Calculated properties

At the DFT (PBEsol) level, Li8Ca2As3P [Pm] shows an atomic volume of 17.4 Å^3/atom. According to r2SCAN meta-GGA, Ga4Ir3La2Mg [P-4m2] has an atomic volume of 19.6 Å^3/atom. At the SG4 level, Pb2BeMgP4 [I-4] shows an atomic volume of 22.9 Å^3/atom. At the r²SCAN+SOC level, BiZrHf [I4mm] shows an atomic volume of 23.1 Å^3/atom. According to PET-OMat-S (machine-learned potential), ZnSn2PbSe3S [P1] has an atomic volume of 28.8 Å^3/atom. At the SevenNet-l3i5 (machine-learned potential) level, Zr2B [C2/m] shows an atomic volume of 17.2 Å^3/atom. According to DFT (PBEsol), NiIr5 [Pm] has an atomic volume of 13.6 Å^3/atom. At the EAM (force field) level, AlAu5 [P-62m] shows an atomic volume of 17.1 Å^3/atom. At the SevenNet-0 (machine-learned potential) level, TlLaSSe [R3m] shows an atomic volume of 31.2 Å^3/atom. According to DFT (PBEsol), InAlCuAuTe4 [C2] has an atomic volume of 29.6 Å^3/atom. According to MACE-MPA-0 (machine-learned potential), Al3Fe6ZrHf2 [Immm] has an atomic volume of 13.8 Å^3/atom. According to DFT (PBEsol), RbLiZnO2 [I-4m2] has an atomic volume of 13.8 Å^3/atom. According to r2SCAN meta-GGA, Ba2Zn2PBiO [P1] has an atomic volume of 24.5 Å^3/atom. According to EAM (force field), Ag3Cu2 [P4mm] has an atomic volume of 15.0 Å^3/atom. At the MACE-MPA-0 (machine-learned potential) level, Sn2SO3 [R-3m] shows an atomic volume of 17.1 Å^3/atom. At the DFT (PBEsol) level, Cd4MgS3Se2 [Cm] shows an atomic volume of 25.7 Å^3/atom. At the r2SCAN meta-GGA level, alpha-iron disilicide shows an atomic volume of 12.2 Å^3/atom. When it is measured, the volume is 12.47 Å³/atom (diffraction). According to PET-MAD-S 1.6 (machine-learned potential), GeSc2Te4 [I-4m2] has an atomic volume of 29.5 Å^3/atom. At the DFT (PBEsol) level, CuAgZnSnS4 [I-4] shows an atomic volume of 20.8 Å^3/atom. At the DFT (PBEsol) level, nickel monoaluminide (NiAl) [P2_13] shows an atomic volume of 12.0 Å^3/atom. In the lab, NiAl (Pm-3m) shows a volume of 11.96 Å³/atom (diffraction). At the PET-OMat-S (machine-learned potential) level, Al3PtFe2 [P4/mmm] shows an atomic volume of 12.7 Å^3/atom. According to MACE-MPA-0 (machine-learned potential), ScSrAs [I4/mmm] has an atomic volume of 26.6 Å^3/atom. According to r2SCAN meta-GGA, Co8Ti [C2/m] (remark: doubtful) has an atomic volume of 11.3 Å^3/atom. According to SevenNet-l3i5 (machine-learned potential), Ti3Zr5Ni8 [I4/mmm] has an atomic volume of 15.6 Å^3/atom. According to PET-OMat-S (machine-learned potential), Si4CGe3 [I-42m] has an atomic volume of 18.3 Å^3/atom. According to r2SCAN meta-GGA, rocksalt calcium oxide has an atomic volume of 13.8 Å^3/atom. When CaO (Fm-3m) is measured, the volume is 13.92 Å³/atom (298 K, diffraction). According to DFT (PBEsol), CuCsFr3Br3 [Amm2] has an atomic volume of 48.4 Å^3/atom. At the DFT (PBEsol) level, CaIrPtSi2 [P4/nmm] shows an atomic volume of 16.8 Å^3/atom. At the PET-OMat-S (machine-learned potential) level, Cu5Pd6V [Cmmm] shows an atomic volume of 13.7 Å^3/atom. According to MACE-MPA-0 (machine-learned potential), GeSb2Se2Te2 [R-3m] has an atomic volume of 27.7 Å^3/atom. According to DFT-LDA, Zn8Hg2S2Te3Se5 [C2] has an atomic volume of 23.5 Å^3/atom. At the PET-OMAD-S (machine-learned potential) level, LuSeH [P-6m2] shows an atomic volume of 15.0 Å^3/atom.